## Sr₂HfTiO₆ [P4mm], +1.5% biaxial strain in the (001) plane
MACE-MPA-0+D3(BJ) (machine-learned potential) results
V/N: 13.4 Å^3/atom

## Zn₆S₂Se₃Te [P3m1]
MACE-MPA-0 (machine-learned potential) results
V/N: 23.5 Å^3/atom

## MgGeN₂ [R3̄m]
PET-OMat-S (machine-learned potential) results
V/N: 9.7 Å^3/atom

## ordered Hf₀.₅Zr₀.₅O₂ [P4̄m2], +0.8% uniaxial strain along [110]
PET-OMat-S+D3(BJ) (machine-learned potential) results
V/N: 11.2 Å^3/atom

## Mg7La [P4/mmm], -2% biaxial strain in the (001) plane
PBEsol results
V/N: 24.2 Å^3/atom

## Pb₂TiNbO₆ [P4/mmm]
r2SCAN results
V/N: 12.8 Å^3/atom

## HfTa₂WC₄ [R3m], -3% biaxial strain in the (0001) plane
r2SCAN results
V/N: 10.8 Å^3/atom

## HfNb₃Si₄ [Pm]
PET-OMAD-S (machine-learned potential) results
V/N: 15.5 Å^3/atom

## cubic perovskite CsCaBr3 [Pm-3m], at 3 GPa
CHGNet 0.3.0 (machine-learned potential) results
V/N: 34.3 Å^3/atom

## IrCu₅ [R3̄m], at 6 GPa
PBEsol results
V/N: 12.5 Å^3/atom

## Sn₃HfF₁₀ [Pmmm]
PBE results
V/N: 14.1 Å^3/atom

## Pd3Nb2Se8 [Pbam], at 1.5 GPa
SevenNet-0 (machine-learned potential) results
V/N: 21.9 Å^3/atom

## HfSnSe₄ [P3̄m1], -0.8% biaxial strain in the (0001) plane
MACE-MPA-0+D3(BJ) (machine-learned potential) results
V/N: 24.9 Å^3/atom

## WTeO₆ [P4mm]
PBE results
V/N: 14.5 Å^3/atom

## δ-AuSn, +2% uniaxial strain along [11-20]
PBEsol results
V/N: 22.6 Å^3/atom
measured: unstrained AuSn (P63/mmc): volume 22.35 Å³/atom (diffraction)

## Re₂MoO₉ [Cmmm]
SevenNet-0 (machine-learned potential) results
V/N: 15.1 Å^3/atom